TiWSi4 (C2/m) | PET-MAD-S 1.6 (machine-learned potential) | bulk modulus 157 GPa
TiCo (Pm-3m) | PBEsol | bulk modulus 178 GPa [measured: bulk modulus 154 GPa]
strontium hexaboride (Pm-3m) | PBEsol | bulk modulus 152 GPa
rock-salt GeC (Fm-3m) | GFN1-xTB (tight binding) | bulk modulus 164 GPa
Mo2K3O7I (P63/mmc) | PBEsol | bulk modulus 25 GPa
NaI (Fm-3m) | r2SCAN | bulk modulus 17 GPa [measured: bulk modulus 15.1 GPa (rocksalt, 293 K)]
Ni3PdPt2Fe2 (Pmm2) | EAM (force field) | bulk modulus 183 GPa
Zn3Cd3S5Se (P3m1) | Stillinger-Weber (force field) | bulk modulus 75 GPa
GaAsP2Te6 (R3) | rVV10 | bulk modulus 24 GPa
ordered Cs0.5Rb0.5SnCl3 (P4/mmm) | PET-OMAD-S+D3(BJ) (machine-learned potential) | bulk modulus 26 GPa
cadmium telluride (P6422) | revPBE | bulk modulus 40 GPa [measured: CdTe (zincblende, F-43m): bulk modulus 42 GPa (powder, high-pressure XRD)]
B2 nickel monoaluminide | PBE | bulk modulus 159 GPa [measured: bulk modulus 158 GPa]